Computed values

TiSnPt2Se8 (P2/m) | rVV10 | cell volume per atom: 23.5 Å^3/atom
ordered Bi2Te1.5S1.5 (Pmn21) | rVV10 | cell volume per atom: 32.5 Å^3/atom
Cu2HgSiSe4 (I-42m), -4.5% biaxial strain in the (001) plane | r2SCAN | cell volume per atom: 21.8 Å^3/atom
Na3TaSe2Po2 (Fmm2) | PBEsol | cell volume per atom: 29.5 Å^3/atom
CaRuSi2 (P4/mmm) | HSE06 | cell volume per atom: 16.1 Å^3/atom
hexagonal molybdenum disilicide | r2SCAN+D3(BJ) | cell volume per atom: 13.1 Å^3/atom [experiment: MoSi2 (I4/mmm): volume = 13.42 Å³/atom (diffraction)]
ordered In0.25Al0.75As (Pmm2) | HSE06 | cell volume per atom: 24.1 Å^3/atom
Mg2CdZnO4 (Cm) | BLYP+D3 | cell volume per atom: 13.6 Å^3/atom
YAlO3 (Pnma), -1.6% biaxial strain in the (001) plane | r2SCAN | cell volume per atom: 10.0 Å^3/atom [experiment: unstrained YAlO3 (P63/mmc): volume = 12.34 Å³/atom (diffraction)]
Ag3NbS3Se (R3m) | rMS-RPBEl | cell volume per atom: 28.6 Å^3/atom
Au2Ag2In3Sn5 (Fmm2) | PET-MAD-S 1.6 (machine-learned potential) | cell volume per atom: 24.9 Å^3/atom
La3AuS6 (P-1), under biaxial strain of -2.4% in the (001) plane | r2SCAN+SOC | cell volume per atom: 25.6 Å^3/atom
ordered BeSe0.25Te0.75 (P-4m2) | PET-OMAD-S (machine-learned potential) | cell volume per atom: 20.8 Å^3/atom
AlGaTe5 (I-4) | r2SCAN | cell volume per atom: 33.0 Å^3/atom
InGa5AlAs7 (R3m) | r2SCAN0+SOC | cell volume per atom: 23.2 Å^3/atom
Mg3Hg2O5 (R-3m) | PBEsol | cell volume per atom: 11.3 Å^3/atom
AlSiCN (P3m1) | MS2 | cell volume per atom: 10.5 Å^3/atom
CaTaIr (P4/nmm) | PBEsol | cell volume per atom: 23.0 Å^3/atom
TaNbAu3 (Cmcm) | r2SCAN+D3(BJ) | cell volume per atom: 17.1 Å^3/atom
K3AgBr3I (Cm) | r2SCAN | cell volume per atom: 36.1 Å^3/atom
Sn2Ge7Si3 (P3m1) | SG4 | cell volume per atom: 23.6 Å^3/atom
Sc2SiTe (R-3m), -1% biaxial strain in the (10-10) plane | r2SCAN | cell volume per atom: 22.9 Å^3/atom
HfZrTaNb5S12 (P1) | LC-ωPBE | cell volume per atom: 21.0 Å^3/atom
Hf2TaSe4Te2 (C2/m) | rVV10 | cell volume per atom: 26.9 Å^3/atom